{"compound": "AuCu3-type YSn3", "method": "DFT-PBE", "volume [Å³ per atom]": 26.4}
{"compound": "D022 VAl3", "method": "DFT-PBEsol", "volume [Å³ per atom]": 14.4}
{"compound": "hcp Y", "method": "MACE-MPA-0 (machine-learned potential)", "volume [Å³ per atom]": 32.4, "lab value": "volume 33.18 Å³/atom (diffraction)"}
{"compound": "CsCl-type LuAg", "method": "PET-MAD-S 1.6 (machine-learned potential)", "volume [Å³ per atom]": 21.8}
{"compound": "AlBP2", "space_group": "R3m", "system": "biaxially strained by -1.5% in the (11-20) plane", "method": "DFT-PBE", "volume [Å³ per atom]": 16.1}
{"compound": "Cs3Sb", "space_group": "P63/mmc", "method": "DFT-PBEsol", "volume [Å³ per atom]": 53.0}
{"compound": "TiTaCu2", "space_group": "P-6m2", "method": "DFT-r2SCAN", "volume [Å³ per atom]": 14.8}
{"compound": "SrRh2", "space_group": "Fd-3m", "method": "DFT-r2SCAN", "volume [Å³ per atom]": 18.9}
{"compound": "Na3As-type Li3P", "system": "biaxially strained by +1% in the (11-20) plane", "method": "DFT-PBEsol", "volume [Å³ per atom]": 14.6, "lab value": "unstrained Li3P (P63/mmc): volume 14.63 Å³/atom (167 K, diffraction)"}
{"compound": "ordered SnTe0.25Se0.75", "space_group": "Pm-3m", "method": "DFT-PBE", "volume [Å³ per atom]": 29.1}
{"compound": "NaBiSe2", "space_group": "R-3m", "method": "DFT-PBEsol", "volume [Å³ per atom]": 26.4}
{"compound": "stishovite (SiO2)", "space_group": "P42/mnm", "system": "at 2.5 GPa", "method": "rigid-ion Morse (force field)", "volume [Å³ per atom]": 8.3, "lab value": "SiO2 (P42/mnm) at ambient pressure: volume 7.77 Å³/atom (diffraction)"}
{"compound": "ordered PbTe0.25Se0.75", "space_group": "Pm-3m", "method": "DFT-PBEsol", "volume [Å³ per atom]": 29.7}
{"compound": "PdTe2", "space_group": "P-3m1", "method": "SCAN", "volume [Å³ per atom]": 24.0, "lab value": "volume 23.90 Å³/atom (113 K, diffraction)"}
{"compound": "A15 Nb3Pb", "space_group": "Pm-3n", "method": "DFT-r2SCAN", "volume [Å³ per atom]": 19.1, "lab value": "volume 18.96 Å³/atom (diffraction)"}
{"compound": "Pd2CuAu", "space_group": "P3m1", "method": "DFT (LDA)", "volume [Å³ per atom]": 14.1}
{"compound": "rock-salt YS", "system": "biaxially strained by -0.8% in the (001) plane", "method": "PET-OMAD-S (machine-learned potential)", "volume [Å³ per atom]": 20.0, "lab value": "unstrained YS (Fm-3m): volume 20.65 Å³/atom (diffraction)"}
{"compound": "ZnO", "space_group": "F-43m", "system": "ε_[111] = -3%, uniaxial", "method": "DFT-PBEsol", "volume [Å³ per atom]": 11.6, "lab value": "unstrained ZnO (P63mc): volume 11.90 Å³/atom (298 K, diffraction)"}
{"compound": "rock-salt NaBr", "space_group": "Fm-3m", "system": "+1% uniaxial strain along [001]", "method": "DFT-r2SCAN", "volume [Å³ per atom]": 26.3, "lab value": "unstrained NaBr (Fm-3m): volume 26.65 Å³/atom (305 K, diffraction)"}
{"compound": "antifluorite Li2S", "space_group": "Fm-3m", "method": "DFT (LDA)", "volume [Å³ per atom]": 14.5, "lab value": "volume 15.62 Å³/atom (diffraction)"}
{"compound": "B1 ScAs", "system": "at 8 GPa", "method": "DFT-PBE", "volume [Å³ per atom]": 19.1, "lab value": "ScAs (Fm-3m) at ambient pressure: volume 20.39 Å³/atom (diffraction)"}
{"compound": "ZnTe", "space_group": "F-43m", "method": "DFT (LDA)", "volume [Å³ per atom]": 27.7, "lab value": "volume 28.22 Å³/atom (diffraction)"}
{"compound": "ordered Ta0.5Nb0.5C", "space_group": "P-6m2", "method": "DFT-PBEsol", "volume [Å³ per atom]": 11.3}
{"compound": "w-AlN", "system": "at 3 GPa", "method": "DFT-PBE", "volume [Å³ per atom]": 10.5, "lab value": "AlN (P63mc) at ambient pressure: volume 10.43 Å³/atom (diffraction)"}
{"compound": "zinc-blende BeSe", "space_group": "F-43m", "system": "at 8 GPa", "method": "GFN1-xTB (tight binding)", "volume [Å³ per atom]": 15.8}
{"compound": "PdAuSnSb", "space_group": "P3m1", "method": "DFT-PBEsol", "volume [Å³ per atom]": 21.3}
{"compound": "MoW2", "space_group": "I4/mmm", "method": "DFT (LDA)", "volume [Å³ per atom]": 15.2}
{"compound": "B2 ZrRu", "method": "DFT-r2SCAN", "volume [Å³ per atom]": 17.3, "lab value": "volume 17.16 Å³/atom (diffraction)"}
{"compound": "Mo3Ir", "space_group": "Pm-3n", "method": "DFT-PBEsol", "volume [Å³ per atom]": 15.1}
{"compound": "C", "space_group": "Fd-3m", "system": "biaxially strained by -0.8% in the (001) plane", "method": "DFT-PBEsol", "volume [Å³ per atom]": 5.5, "lab value": "unstrained C (Fd-3m): volume 5.67 Å³/atom (323 K, diffraction)"}
{"compound": "HfTiCN", "space_group": "P3m1", "method": "DFT-PBE", "volume [Å³ per atom]": 11.5}
{"compound": "hexagonal WC", "system": "ε_[0001] = -1.2%, uniaxial", "method": "DFT-PBE", "volume [Å³ per atom]": 10.4, "lab value": "unstrained WC (P-6m2): volume 10.38 Å³/atom (diffraction)"}